Simulation summary

- Al4IrRa (Pmma), compare: mixture: DFT-PBEsol V_PBEsol 21.86 Å3/atom, formation energy calculated with the PBEsol functional -0.458 eV atom⁻¹
- PbCu15Zn8GaSn7S32 (P1), compare: mixture: DFT-PBEsol V_PBEsol 19.68 Å3/atom, formation energy calculated with the PBEsol functional -0.476 eV atom⁻¹
- N5Si4 (C2/m), compare: mixture: DFT-PBEsol V_PBEsol 11.25 Å3/atom, formation energy calculated with the PBEsol functional -1.111 eV atom⁻¹
- GeMnSr (P4/nmm), compare: elements: DFT-PBEsol V_PBEsol 22.56 Å3/atom, formation energy calculated with the PBEsol functional -0.304 eV atom⁻¹, maximum atomic moment m_max at the PBEsol level 3.26 μB; vs experiment: volume 24.24 Å³/atom (diffraction)
- BiCr15LaO64Sr15 (P-4), compare: mixture: DFT-PBEsol V_PBEsol 13.74 Å3/atom, formation energy calculated with the PBEsol functional -2.395 eV atom⁻¹
- Nb2O5 (Pnma), compare: structure: DFT-PBEsol V_PBEsol 13.98 Å3/atom, formation energy calculated with the PBEsol functional -2.671 eV atom⁻¹; vs experiment: Nb2O5 (C2/c): volume 11.91 Å³/atom (diffraction); Nb2O5 (phase not stated): formation enthalpy -463.2 kcal/mol (298 K)
- MoRe2B (Cmcm), compare: mixture: DFT-PBEsol V_PBEsol 12.40 Å3/atom, formation energy calculated with the PBEsol functional -0.284 eV atom⁻¹
- NiScZr (P4/mbm), compare: structure: DFT-PBEsol V_PBEsol 17.97 Å3/atom, formation energy calculated with the PBEsol functional -0.299 eV atom⁻¹, maximum atomic moment m_max at the PBEsol level 0.00 μB
- Mg2Ni3Cu (R-3m), compare: elements: DFT-PBEsol V_PBEsol 12.98 Å3/atom, formation energy calculated with the PBEsol functional -0.172 eV atom⁻¹
- Ni4ScSn (F-43m), compare: elements: DFT-PBEsol V_PBEsol 13.15 Å3/atom, formation energy calculated with the PBEsol functional -0.446 eV atom⁻¹; vs experiment: volume 13.67 Å³/atom (diffraction)
- Au2C3Ta6 (R-3m), compare: mixture: DFT-PBEsol V_PBEsol 14.27 Å3/atom, formation energy calculated with the PBEsol functional -0.537 eV atom⁻¹
- Ca5Ge3Y (Imm2), compare: mixture: DFT-PBEsol V_PBEsol 29.16 Å3/atom, formation energy calculated with the PBEsol functional -0.604 eV atom⁻¹